{"formula": "NiCoMn2", "sg": "P4/mmm, no. 123", "xc": "DFT (r2SCAN)", "remark": "doubtful: it includes the strain energy of another functional's geometry", "energy of formation [eV/atom]": -0.26}
{"formula": "MoW2O9", "sg": "P-3m1, no. 164", "case": "(11-20) biaxial strain, ε = -1.2%", "xc": "DFT (PBEsol)", "remark": "doubtful: the gap is so narrow that the bands may be inverted", "hole mass (harmonic mean over directions) [m_e]": 1.677}
{"formula": "ZrSi3O8", "sg": "Pm, no. 6", "xc": "CHGNet 0.3.0 (machine-learned potential)", "volume [Å³/atom]": 13.5}
{"formula": "In2TeP", "sg": "Imma, no. 74", "case": "at p = 8 GPa", "xc": "DFT-LDA", "density of states within about 0.2 eV of the Fermi level [states/eV per atom]": 0.178}
{"formula": "ZrHf4C2N3", "sg": "Imm2, no. 44", "case": "(001) biaxial strain, ε = -3%", "xc": "DFT (PBE)", "longest distance from N to its first shell of neighbours [Å]": 2.330, "strain normal to the (001) plane [%]": 1.906}
{"formula": "CsCl-type BiTh", "xc": "PBEsol+SOC", "energy of formation [eV/atom]": -0.58}
{"formula": "hexagonal-diamond Ge", "sg": "P63/mmc", "case": "+2% uniaxial strain along [11-20]", "observed": "unstrained Ge (Fd-3m): volume 22.63 Å³/atom (298 K, diffraction)", "xc": "PET-OMAD-S (machine-learned potential)", "volume [Å³/atom]": 23.0}
{"formula": "layered NbLiO2", "case": "at p = 3 GPa", "observed": "NbLiO2 (P63/mmc) at ambient pressure: volume 9.66 Å³/atom (diffraction)", "xc": "DFT-LDA", "volume [Å³/atom]": 9.0}
{"formula": "Fe5Ti3", "sg": "Im-3m, no. 229", "xc": "DFT (PBEsol)", "energy of formation [eV/atom]": -0.32}
{"formula": "Cr2Hf4BN", "sg": "P-3m1, no. 164", "xc": "MACE-MPA-0 (machine-learned potential)", "volume [Å³/atom]": 15.8}
{"formula": "Al2MgCGe", "sg": "P3m1, no. 156", "case": "at p = 4.5 GPa", "xc": "DFT (r2SCAN)", "volume [Å³/atom]": 14.6}
{"formula": "SnGe2N4", "sg": "R3m, no. 160", "case": "(0001) biaxial strain, ε = +2.4%", "xc": "DFT (PBE)", "strain normal to the (0001) plane [%]": -0.908}